DFT results

crystal	symmetry	measured	theory	volume [Å³/atom]
Hg₃Pb	Pm3̄m	-	DFT-r2SCAN	26.2
AuI	P42/ncm	volume 32.48 Å³/atom (diffraction)	r2SCAN+D4	32.8
PdSeS	P212121	-	r2SCAN+rVV10	20.5
ordered In₀.₅Ga₀.₅S	P1̄	-	r2SCAN+rVV10	22.3
ThO2	Pnma	ThO2 (Fm-3m): volume 14.57 Å³/atom (diffraction)	DFT-r2SCAN	13.7
Hg2TaOF4	P-1	-	r2SCAN+rVV10	17.1
PbBiVO₅	P1̄	-	DFT-r2SCAN	16.1
ordered GeBr₀.₅Cl₁.₅	Pc	-	optB86b-vdW	27.8
BaNbO₂N	Pmc2₁	-	DFT-r2SCAN	14.4
MoTe₂	R3m	MoTe2 (P63/mmc): volume 24.96 Å³/atom (diffraction)	HSE06+D3	23.1
CdHSI	Pmn2₁	-	optB86b-vdW	23.6
Cd4GeI4	I-4	-	r2SCAN+rVV10	37.6
Li₂ZnS₂	P4̄m2	-	r2SCAN+rVV10	16.7
Ti2Ga	P63/mmc	volume 16.15 Å³/atom (diffraction)	DFT-r2SCAN	16.1
MgCuGe	Pnma	-	r2SCAN+rVV10	15.8
Tl4HgI2Br4	P4/mnc	-	r2SCAN+rVV10	32.9